Simulation summary

BiTaTe4 in Pmn21 by HSE => theoretical band gap 0.00 eV
rutile (TiO2), (001) in-plane biaxial strain of +0.75% by GFN1-xTB (tight binding) => average volume per atom 9.4 Å^3/atom [experiment: unstrained TiO2 (P42/mnm): volume 10.38 Å³/atom (diffraction)]
monoclinic NbAs2 in C2/m by GGA-PBE => average volume per atom 18.5 Å^3/atom [experiment: volume 18.01 Å³/atom (295 K, diffraction)]
B20 CoSi, (001) in-plane biaxial strain of +0.5% by PET-OMAD-S (machine-learned potential) => lowest zone-centre optic mode frequency (negative when imaginary) 181.3 cm⁻¹
rock salt LaP in Fm-3m, (001) in-plane biaxial strain of -2.4% by GGA-PBEsol => lowest zone-centre optic mode frequency (negative when imaginary) 126.7 cm⁻¹
AlInN2 in C2/m by GGA-PBE => mean bond length between the Al site and its 6 nearest neighbours 2.184 Å
hexagonal ordered ZnS0.5Se0.5 in P6_3mc, (0001) biaxial strain, ε∥ = +3%, ε⊥ = 0 by GLLB-SC => theoretical band gap 2.25 eV
WC-type TaN, (0001) in-plane biaxial strain of +1% by GGA-PBEsol => lowest zone-centre optic mode frequency (negative when imaginary) 520.5 cm⁻¹
monoclinic Ge2SiC in Cm, uniaxially strained by +4.5% along [001] by r²SCAN => cell parameter a 11.56 Å, length of lattice vector b 3.515 Å, cell length c 6.551 Å, mass density 4.686 g/cc, mean nearest-neighbour distance 2.087 Å, minimum distance from Si to its nearest neighbors 1.930 Å
Sn2HfTe4Se2, 2D sheet by LDA (remark: doubtful: it includes the strain energy of another functional's geometry) => E_f -0.32 eV atom⁻¹
Fe2O3 in R-3c by GGA-PBEsol => cell parameter a 4.711 Å, cell length c 13.21 Å, mass density 6.265 g/cc, mean nearest-neighbour distance 1.871 Å, minimum distance from O to its nearest neighbors 1.871 Å, longest O bond length in the first coordination shell 1.944 Å [experiment: Fe2O3 (haematite, R-3c): density 5.2 g/cm³]
cubic Cu2AgSn in Fm-3m by rSCAN (remark: doubtful: it includes the strain energy of another functional's geometry) => E_f 0.10 eV atom⁻¹
monoclinic VCuI2F in P2/m, at the lattice parameters of VCuBr2F by GGA-PBEsol => largest on-site spin moment 1.782 μB
orthorhombic SiO2 in Ima2, pressurized to 4 GPa by PET-OMAD-S (machine-learned potential) => average volume per atom 15.9 Å^3/atom [experiment: SiO2 (P3221) at ambient pressure: volume 12.55 Å³/atom (diffraction)]
HfSeTe, sheet, +4.8% biaxial strain in its plane by GGA-PBEsol (remark: doubtful) => ionization energy 4.95 eV
CoSb2 in Pnnm by revPBE => DOS within ~0.2 eV of EF 0.303 states/eV per atom
PbSrTi2O6 in P4/mmm by GGA-PBE (remark: doubtful) => CBM effective mass 0.65 m₀
HfZrSe4 in P-3m1, +2% biaxial strain in the (0001) plane, other dimensions held by GW (G0W0 from PBE) => theoretical smallest direct gap 1.597 eV
RuPdGeSi in Pmn21 by SevenNet-0 (machine-learned potential) => average volume per atom 15.0 Å^3/atom
fcc Ni by r²SCAN => DOS within ~0.2 eV of EF 1.276 states/eV per atom, mean magnitude of the group velocity on the Fermi surface 3.433 10⁵ m/s, spin polarization near EF -77.57 %, G_VRH 107.1 GPa, VRH Young's modulus 276.4 GPa, elastic constant C11 310.5 GPa [experiment: shear modulus 76 GPa (typical value), Young's modulus 200 GPa (annealed), C11 247 GPa (fcc, 300 K)]
orthorhombic CsNC in Amm2 by MACE-MPA-0 (machine-learned potential) (remark: without LO-TO splitting) => top zone-centre optical mode 2128 cm⁻¹
corundum-type Mg4Ta2O9 in P-3c1 by TPSS => theoretical smallest direct gap 4.310 eV
InGaSb2 in P3m1 by PET-OMat-S (machine-learned potential) => bulk elastic modulus 39 GPa
monoclinic ordered TaW0.25Mo0.75N2 in C2/m by PET-OMat-S (machine-learned potential) => bulk elastic modulus 343 GPa